At the G0W0 from r2SCAN level, NbInO3 in R-3 shows a one-shot GW band gap of 1.64 eV.

At the G0W0 from r2SCAN level, BaSi2O2N2 in Pbcn (against: ZnO) shows a one-shot GW band gap of 5.50 eV. In experiments on BaSi2O2N2 (phase not stated), the band gap is 6.6 eV.

At the G0W0 from r2SCAN level, RbInW2O8 in P2/c shows a one-shot GW band gap of 5.20 eV.

According to G0W0 from r2SCAN, BiV3O9 in C2221 has a one-shot GW band gap of 4.41 eV.

At the G0W0 from r2SCAN level, BaHfB2O6 in R-3 shows a one-shot GW band gap of 7.73 eV.

At the G0W0 from r2SCAN level, Be(HCO3)2 in C2/c shows a one-shot GW band gap of 10.12 eV.

According to G0W0 from r2SCAN, Li2BiTaO6 in R-3 has a one-shot GW band gap of 3.87 eV.

According to G0W0 from r2SCAN, HgF2 in P42/mnm has a one-shot GW band gap of 3.68 eV.

According to G0W0 from r2SCAN, BeSrBa2O4 in P21/m has a one-shot GW band gap of 4.23 eV.

At the G0W0 from r2SCAN level, MoWO6 in P21 shows a one-shot GW band gap of 3.28 eV.

According to G0W0 from r2SCAN, AlGaO3 in Pna21 has a one-shot GW band gap of 6.52 eV. When AlGaO3 (alloy, R-3c) is measured, the band gap is 6.45 eV (film, XPS energy-loss onset).

According to G0W0 from r2SCAN, InH2F5 in P-1 has a one-shot GW band gap of 9.83 eV.

At the G0W0 from r2SCAN level, MgSc2O4 in Fd-3m shows a one-shot GW band gap of 6.81 eV.